DFT results

HISS predicts that CaO₂ (Immm, #71) has a cell volume per atom of 13 Å³ per atom.
DFT (PBEsol) predicts that Ni₃RhAl₈ (Pm3̄m, #221) has a cell volume per atom of 15 Å³ per atom.
DFT (PBEsol) predicts that Zn₃HgSe₂Te₂ (Amm2, #38) has a cell volume per atom of 27 Å³ per atom.
rev-vdW-DF2 gives Ag3Cl4F2 (Imm2) a cell volume per atom of 22 Å³ per atom.
hybrid DFT (HSE06) gives Ni₆AuAg₃In₂ (P3m1, #156) a cell volume per atom of 16 Å³ per atom.
DFT (r2SCAN) gives Ag₂SiO₃ (Pmmn, #59) a cell volume per atom of 13 Å³ per atom. When Ag2SiO3 (P212121) is measured, the volume is 13.35 Å³/atom (diffraction).
hybrid DFT (HSE06) gives LiBa₂CuP₂ (P6̄m2, #187) a cell volume per atom of 24 Å³ per atom.
LAK predicts that Mg₂SeS (Fmm2, #42) has a cell volume per atom of 31 Å³ per atom.
PET-OMat-S (machine-learned potential) predicts that Ti₃In (Fm3̄m, #225) has a cell volume per atom of 18 Å³ per atom.
DFT (PBEsol) predicts that Nb₃MoCu₂Al₆ (P3m1, #156) has a cell volume per atom of 15 Å³ per atom.
hybrid DFT (HSE06) gives Hf2N2Se (Immm) a cell volume per atom of 18 Å³ per atom.
PET-OMat-S (machine-learned potential) predicts that Sc₂Rh₃Ga (P3̄m1, #164) has a cell volume per atom of 16 Å³ per atom.
DFT (PBEsol) predicts that PtAgBi₂ (P3̄m1, #164) has a cell volume per atom of 24 Å³ per atom.
MACE-MPA-0 (machine-learned potential) predicts that TaW₃N₄ (C2, #5) has a cell volume per atom of 10 Å³ per atom.
HSEsol predicts that Na3HCl2 (P-3m1) has a cell volume per atom of 19 Å³ per atom.
MACE-MPA-0 (machine-learned potential) gives Zr2PtGa2 (P4/mbm) a cell volume per atom of 18 Å³ per atom.